{"compound": "NaF", "space_group": "I4_1md", "observed": "NaF (Fm-3m): cohesive energy 760 kJ/mol, or 3.94 eV per atom (atomization energy of the solid, per formula unit); NaF (halite, Fm-3m): density 2.839 g/cm³ (from X-ray cell)", "method": "r2SCAN+rVV10", "density [g/cm³]": 2.91, "cohesive energy [eV/atom]": 3.89}
{"compound": "RhSi3P3", "space_group": "Cm", "method": "hybrid DFT (HSE06)", "calculated least direct gap [eV]": 1.98}
{"compound": "GdAgAl3", "space_group": "I4mm", "method": "DFT (r2SCAN)", "net moment [μB per atom]": 0.00}
{"compound": "RaGe3", "space_group": "P63/mmc", "method": "DFT (r2SCAN)", "calculated band gap [eV]": 0.00}
{"compound": "CoPd3", "space_group": "Pnma", "observed": "CoPd3 (phase not stated): saturation moment per atom 0.85 μB (extrapolated to 0 K and infinite field, magnetic induction)", "method": "DFT (r2SCAN)", "net moment [μB per atom]": 0.77}
{"compound": "La2MgZrO6", "space_group": "P2_1/c", "method": "DFT (PBE)", "energy of formation [eV per atom]": -3.29}
{"compound": "BaAlGeH", "space_group": "Cc", "observed": "BaAlGeH (P3m1): volume 21.32 Å³/atom (300 K, diffraction)", "method": "hybrid DFT (HSE06)", "volume [Å³ per atom]": 20.6}
{"compound": "Zn3Al2CrO8", "space_group": "C2/m", "method": "r2SCAN+U", "energy of formation [eV per atom]": -2.40}
{"compound": "Sr2LuTa3O11", "space_group": "R-3c", "method": "hybrid DFT (HSE06)", "calculated band gap [eV]": 5.61}
{"compound": "MgCr2VO6", "space_group": "R3", "method": "DFT (PBE)", "energy of formation [eV per atom]": -2.20}
{"compound": "Mg2Ni2H", "space_group": "P4/mmm", "system": "element: H", "method": "DFT (r2SCAN)", "mean binding energy of the H [eV per atom]": 0.40, "swelling with the H, against the emptied crystal [%]": 5.2, "energy above rivals with all the H removed [meV per atom]": 54, "size of the swelling with its H [%]": 5.2, "mean binding energy of H [eV]": 0.40}
{"compound": "Lu2HfO4S", "space_group": "Cmc21", "method": "DFT (r2SCAN)", "electronic permittivity by r2SCAN": 4.90}
{"compound": "HgTa3S6", "space_group": "P-62m", "system": "nonmagnetic calculation", "method": "DFT (r2SCAN)", "energy of formation [eV per atom]": -1.06}
{"compound": "Li3Cr2O5", "space_group": "C2/m", "method": "r2SCAN+U", "energy of formation [eV per atom]": -2.29}
{"compound": "LaPt3Ga2", "space_group": "P6/mmm", "method": "DFT (r2SCAN)", "energy of formation [eV per atom]": -1.01}
{"compound": "BaPtSn2Sb", "space_group": "I4mm", "method": "DFT (r2SCAN)", "energy of formation [eV per atom]": -0.76}